SevenNet-l3i5 (machine-learned potential) gives BiGaO4 (#152) an E_f of -1.00 eV per atom.
SCAN gives vacancy-ordered double perovskite Rb2SeBr6 (remark: doubtful: it includes the strain energy of another functional's geometry) an E_f of -1.19 eV per atom.
r2SCAN meta-GGA gives FeCo3 (#123) (remark: not the ground state; doubtful: it includes the strain energy of another functional's geometry) an E_f of 0.15 eV per atom.
LAK predicts that Nb2S2SeTe (#156) (remark: doubtful: it includes the strain energy of another functional's geometry) has an E_f of -0.83 eV per atom.
DFT-LDA gives W2Ta (#139) an E_f of -0.12 eV per atom.
DFT (PBEsol) gives AlCoIrTi (#47) an E_f of -0.73 eV per atom.
optB88-vdW predicts that Nb3VCN3 (Pmm2) (remark: doubtful: it includes the strain energy of another functional's geometry) has an E_f of -1.04 eV per atom.
PET-OMAD-S (machine-learned potential) gives Al4In2N5Sb (#156) (remark: doubtful: it includes the strain energy of another functional's geometry) an E_f of -0.82 eV per atom.
Experiment gives SrPbO3 (Pnma) a formation enthalpy of -949.4 kJ/mol (powder, 298.15 K, isoperibol solution calorimetry in 6M HCl). RPBE+D3 gives SrPbO3 (Cmcm) (remark: doubtful: it includes the strain energy of another functional's geometry) an E_f of -1.65 eV per atom.
AM05 predicts that ordered Ta0.25Nb0.75N (#6) (remark: doubtful: it includes the strain energy of another functional's geometry) has an E_f of -0.82 eV per atom.
PET-OMat-S (machine-learned potential) predicts that MoCu3 (P-6m2) has an E_f of 0.20 eV per atom.
LAK predicts that AlGaLu2O6 (#12) (remark: doubtful: it includes the strain energy of another functional's geometry) has an E_f of -3.25 eV per atom.